DFT results

Compound	Symmetry	measured	Functional	Remark	Result
monoclinic RbAsS2	C2/c	-	HSE06	-	calculated least direct gap 3.04 eV
Ru2GeSi	P21	RuSi0.5Ge0.5 (alloy, P213): band gap 0.2 eV (electrical transport)	HSE06	-	calculated least direct gap 0.75 eV
antiperovskite Mg3PN	-	-	HSE06	-	calculated least direct gap 2.50 eV
AuIn5S8	F-43m	-	HSE06	-	calculated least direct gap 0.71 eV
orthorhombic Ca4Dy2NiAl2O11	Immm	-	HSE06	4f levels left out	calculated least direct gap 4.46 eV
fergusonite LaNbO4	C2/c	band gap 4.35 eV (monoclinic fergusonite, powder, UV-vis diffuse reflectance)	HSE06	-	calculated least direct gap 5.44 eV
cubic NaBaCdBi	F-43m	-	HSE06	-	calculated least direct gap 0.66 eV
monoclinic Ba3Al2ThO8	P21	-	HSE06	-	calculated least direct gap 5.83 eV
cubic K4CdGa12Sb6P4	I-43m	-	HSE06	-	calculated least direct gap 1.14 eV
tetragonal CaPbSe2	P4/mmm	-	HSE06	-	calculated least direct gap 1.02 eV; calculated band gap with spin-orbit coupling 0.23 eV
cubic CaO2	Pa-3	-	r²SCAN	-	calculated least direct gap 4.09 eV
cubic Mg6TiO8	Fm-3m	-	HSE06	-	calculated least direct gap 5.51 eV
zinc blende BeS	-	-	HSE06	-	calculated least direct gap 6.78 eV
orthorhombic CaDyLuTa2WN6	C2221	-	HSE06	4f levels left out	calculated least direct gap 0.97 eV
rhombohedral CaGa2O4	R-3m	-	HSE06	-	calculated least direct gap 3.37 eV; density 4.72 g/cm³
monoclinic Lu2CrSbO7	C2/c	-	r²SCAN+U	-	calculated least direct gap 2.90 eV
monoclinic ZnBe4O5	P21	-	r²SCAN	-	calculated least direct gap 5.65 eV
trigonal Mg2GeS3	P-3m1	-	HSE06+D3	-	calculated least direct gap 2.13 eV; density 3.41 g/cm³; energy above competing phases 90 meV/atom
monoclinic C5H8ON2F4	C2/c	-	HSE06+D3	-	calculated least direct gap 6.77 eV; density 1.67 g/cm³; energy above competing phases 727 meV/atom
orthorhombic NaAgSb2	Pna21	-	HSE06	-	calculated least direct gap 1.09 eV; density 5.53 g/cm³; energy above competing phases 0 meV/atom
K3Na3Sc2In4O12	C2/m	-	HSEsol	-	calculated least direct gap 4.50 eV; density 5.00 g/cm³; energy above competing phases 27 meV/atom
rhombohedral Rb4Pt3S5	R-3	-	HSE06	-	calculated least direct gap 2.71 eV
orthorhombic ZnTa2O6	-	band gap 4.36 eV	r²SCANh	-	calculated least direct gap 5.33 eV; calculated band gap with spin-orbit coupling 5.21 eV; density 8.54 g/cm³; energy above competing phases -18 meV/atom
monoclinic PrNdW2N6	P21/m	-	r²SCANh	4f levels left out	calculated least direct gap 2.77 eV; calculated band gap with spin-orbit coupling 2.74 eV